{"formula": "NbMoV2O8", "sg": "Pmmm, No. 47", "case": "-1.6% biaxial strain in the (001) plane", "xc": "SevenNet-l3i5 (machine-learned potential)", "volume [Å³/atom]": 11}
{"formula": "bismuth chromite (BiCrO3)", "sg": "R32, No. 155", "xc": "PBE", "mean electron mass [m_e]": 1.31}
{"formula": "Y2ScInN4", "sg": "I-4m2", "xc": "PBEsol", "bulk modulus [GPa]": 178}
{"formula": "Ga2AlBN4", "sg": "Pmm2", "xc": "HSE06@PBE", "computed smallest direct gap [eV]": 3.776}
{"formula": "lithium barium fluoride (LiBaF3)", "sg": "Pm-3m, No. 221", "case": "+3% shear strain between [110] and [001]", "xc": "GW (G₀W₀@PBE)", "computed smallest direct gap [eV]": 9.795, "lab value": "unstrained LiBaF3 (Pm-3m): band gap 9.8 eV"}
{"formula": "TaNbSe5", "sg": "P1, No. 1", "xc": "MACE-MPA-0+D3(BJ) (machine-learned potential)", "lowest optical phonon at the zone centre (negative if imaginary) [cm⁻¹]": 25.94}
{"formula": "CuPt-ordered Ga2AsSb", "sg": "R3m, No. 160", "case": "+3% uniaxial strain along [0001]", "xc": "MACE-MPA-0 (machine-learned potential)", "energy relative to the unstrained cell [meV/atom]": 6.562, "uniaxial stress, positive in tension [GPa]": 2.592}
{"formula": "Ti8Al4CN3", "sg": "P-3m1, No. 164", "xc": "WC", "remark": "doubtful: it includes the strain energy of another functional's geometry", "energy of formation [eV/atom]": -1.3}
{"formula": "SnSiO4", "sg": "Pc", "case": "-1% biaxial strain in the (001) plane", "xc": "PBEsol", "volume [Å³/atom]": 15}
{"formula": "SiS2", "sg": "P3221", "xc": "LDA", "volume [Å³/atom]": 20, "lab value": "SiS2 (I-42d): volume 21.34 Å³/atom (diffraction)"}
{"formula": "palladium metaarsenate (PdAs2O6)", "sg": "P-31m, No. 162", "xc": "PBEsol", "energy of formation [eV/atom]": -1.0}
{"formula": "MgZn4O5", "sg": "R-3m, No. 166", "xc": "LDA", "remark": "doubtful: it includes the strain energy of another functional's geometry", "energy of formation [eV/atom]": -1.8}
{"formula": "monoclinic SrBiO3", "xc": "PET-OMAD-S (machine-learned potential)", "volume [Å³/atom]": 15, "lab value": "volume 15.38 Å³/atom (diffraction)"}
{"formula": "GdYTe2", "sg": "P-6m2, No. 187", "case": "+2.4% biaxial strain in the (11-20) plane, other dimensions held", "xc": "PBEsol", "mean distance to the nearest neighbour [Å]": 3.130, "shortest distance from Te to its first shell of neighbours [Å]": 3.121, "longest distance from Te to its first shell of neighbours [Å]": 3.170}
{"formula": "Cd3ZnS2Se2", "sg": "Pm, No. 6", "case": "-1.2% biaxial strain in the (001) plane", "xc": "Stillinger-Weber (force field)", "volume [Å³/atom]": 25}
{"formula": "PtIrSi", "sg": "Pm, No. 6", "xc": "MACE-MPA-0 (machine-learned potential)", "bulk modulus [GPa]": 228}
{"formula": "B19 TiPt", "sg": "Pmma", "xc": "rSCAN", "density of states within about 0.2 eV of the Fermi level [states/eV per atom]": 0.853, "mean Fermi velocity [10⁵ m/s]": 3.740}
{"formula": "LaZnSbO", "sg": "P4/nmm", "xc": "SevenNet-0+D3(BJ) (machine-learned potential)", "shear modulus (Hill average) [GPa]": 23.23, "Young's modulus (Hill average) [GPa]": 61.65, "elastic constant C11 [GPa]": 116.5, "elastic constant C12 [GPa]": 61.71, "elastic constant C13 [GPa]": 46.88, "elastic constant C33 [GPa]": 53.12}
{"formula": "Sc2CuS3Se", "sg": "P-6m2, No. 187", "xc": "PBEsol", "remark": "doubtful: it includes the strain energy of another functional's geometry", "energy of formation [eV/atom]": -1.3}
{"formula": "Sb2Se2Te", "sg": "R-3m", "xc": "LDA", "volume [Å³/atom]": 27, "lab value": "Sb2Se2Te (R3m): volume 28.79 Å³/atom (diffraction)"}
{"formula": "GeSb2Te4", "case": "sheet", "xc": "LDA", "remark": "doubtful", "ionization energy [eV]": 5.4}
{"formula": "HfTiSi4", "sg": "F222, No. 22", "xc": "PET-OMat-S (machine-learned potential)", "bulk modulus [GPa]": 134}
{"formula": "tetragonal barium titanate", "xc": "revPBE+U", "lowest optical phonon at the zone centre (negative if imaginary) [cm⁻¹]": -52.49, "mean electronic relative permittivity": 5.381, "long-wavelength refractive index (mean over directions)": 2.320, "birefringence (extraordinary less ordinary index)": -0.137, "lab value": "electronic permittivity 5.76 (approximate, square of visible refractive index 2.4), refractive index 2.4 (perovskite), size of the birefringence 0.073 (tetragonal, single crystal, 293 K, average of four crystals, optically negative)"}
{"formula": "Sn2CO6", "sg": "C222, No. 21", "xc": "PBE", "volume [Å³/atom]": 17}